DFT results

[DFT-HSE06] Ti3Fe2Ga (P4/mmm): volume per atom = 13.5 Å³ per atom
[MACE-MPA-0 (machine-learned potential)] Sc2AlN (P63/mmc): Voigt–Reuss–Hill shear modulus = 72.37 GPa, E_Hill = 171.6 GPa, elastic stiffness coefficient c11 = 179.7 GPa, elastic stiffness coefficient c12 = 42.03 GPa, elastic stiffness coefficient c13 = 35.01 GPa, elastic stiffness coefficient c33 = 239.2 GPa
[DFT-PBEsol] Sr4S3Se (Pm-3m): minimum optical phonon frequency ω_min at the Γ point (imaginary modes negative) = 75.62 cm⁻¹, mean high-frequency relative permittivity = 4.986, directionally averaged long-wavelength refractive index = 2.233, extraordinary minus ordinary refractive index = 0.000
[DFT-r2SCAN] V3Cr (Immm) (remark: without LO-TO splitting): highest-frequency Γ mode without LO–TO splitting = 300 cm⁻¹
[DFT-r2SCAN] MgCdZn3Se5 (R3m) (remark: without LO-TO splitting): highest-frequency Γ mode without LO–TO splitting = 322 cm⁻¹
[DD-r2SCANH] FrInO2 (I-42d), -1% uniaxial strain along [100]: theoretical lowest direct bandgap = 4.321 eV
[r2SCAN+D3(BJ)-ATM] SnGe2SiS8 (P-4): static dielectric constant = 8.3
[PET-OMat-S (machine-learned potential)] Ga2Al3PBi4 (R3m) (remark: without LO-TO splitting): highest-frequency Γ mode without LO–TO splitting = 398 cm⁻¹
[DFT-HSE06] Nb10FeCo (I4/mmm): formation energy = 0.00 eV/atom
[DD-PBE0] MgZn3Te4 (Pmm2): theoretical lowest direct bandgap = 2.282 eV; vs expt.: MgZn3Te4 (alloy, F-43m): band gap 2.4 eV (UV-vis-NIR transmittance)
[DFT (LDA)] elpasolite Cs2LiYCl6 (Fm-3m): volume per atom = 26.0 Å³ per atom; vs expt.: volume 28.82 Å³/atom (diffraction)
[r2SCAN+D3(BJ)-ATM] Mg3Pt4Zn (I4/mmm): volume per atom = 15.0 Å³ per atom
[optB86b-vdW] HfRhPtMg (I-4m2): DOS within ~0.2 eV of E_F = 0.356 states/eV per atom, mean magnitude of the group velocity on the Fermi surface = 5.996 10⁵ m/s
[PBEsol+D3(BJ)] In3Al4P7 (R3m), +3.6% uniaxial strain along [1-100], other dimensions held: E(ε) − E(0) = 12.16 meV/atom, axial stress under uniaxial loading (tensile positive) = 4.771 GPa
[TASK] TaNO (I41md), +1.5% biaxial strain in the (001) plane: theoretical lowest direct bandgap = 2.739 eV; vs expt.: unstrained TaNO (C2/m): smallest direct gap 2.59 eV (powder, optical)
[DFT-HSE06] AgCdI3 (C2/m): theoretical energy gap = 2.78 eV
[DFT-HSE06] LiInSeS (I2_12_12_1): theoretical energy gap = 2.93 eV
[SevenNet-l3i5 (machine-learned potential)] Ca3MgO (Pm-3m) (remark: without LO-TO splitting): highest-frequency Γ mode without LO–TO splitting = 231 cm⁻¹
[HISS] TiSe (P6_3/mmc): minimum optical phonon frequency ω_min at the Γ point (imaginary modes negative) = 175.5 cm⁻¹
[DFT-r2SCAN] NaLiIn2Se4 (I-4), on the lattice of NaLiGa2Se4 (remark: without LO-TO splitting): highest-frequency Γ mode without LO–TO splitting = 379 cm⁻¹
[DFT-HSE06] CaIn2SnO6 (R3), at 6 GPa: theoretical lowest direct bandgap = 3.700 eV
[r2SCAN+rVV10] Re3C (P-6m2): DOS within ~0.4 eV of E_F = 0.396 states/eV per atom
[LDA (VWN)] TiCo2Pt (P4/mmm), -2.25% biaxial strain in the (001) plane: DOS within ~0.2 eV of E_F = 0.966 states/eV per atom, mean magnitude of the group velocity on the Fermi surface = 2.357 10⁵ m/s, spin polarization near E_F = -54.58 %, largest local spin magnetic moment μ_spin = 1.030 Bohr magnetons
[PET-OMat-S (machine-learned potential)] Y3PdCd2 (P4/mmm): formation energy = -0.54 eV/atom
[DFT-HSE06] NaLiO (Cmmm): calculated density = 2.036 g/cm3, average nearest-neighbor distance = 1.999 angstrom, average distance from Li to its 3 nearest neighbors = 1.963 angstrom, average distance from Na to its 3 nearest neighbors = 2.240 angstrom
[DFT-PBEsol] TiCr2 (Fd-3m), -1.5% biaxial strain in the (001) plane: DOS within ~0.2 eV of E_F = 0.538 states/eV per atom, E(ε) − E(0) = 5.695 meV/atom, mean biaxial stress (tension positive) = -4.770 GPa
[GW (G₀W₀@PBE)] Li2TiN2 (P-3m1): theoretical energy gap = 1.66 eV
[MACE-MPA-0 (machine-learned potential)] BaSrZr2O6 (Imm2): minimum optical phonon frequency ω_min at the Γ point (imaginary modes negative) = -35.22 cm⁻¹
[DFT-r2SCAN] BiFeB2O6 (R-3) (remark: not the ground state; doubtful: two programs disagree under PBEsol): conduction-band effective mass = 2.21 m_0
[r2SCANh] Ag2ZnBr4 (I-4): theoretical energy gap = 3.15 eV
[MGGAC] orthorhombic CuGeO3 (Pmma), -1% biaxial strain in the (001) plane (remark: not the ground state): largest local spin magnetic moment μ_spin = 0.734 Bohr magnetons
[SOGGA] Rb2PtSe2 (Immm), +3.6% biaxial strain in the (100) plane: minimum optical phonon frequency ω_min at the Γ point (imaginary modes negative) = 45.57 cm⁻¹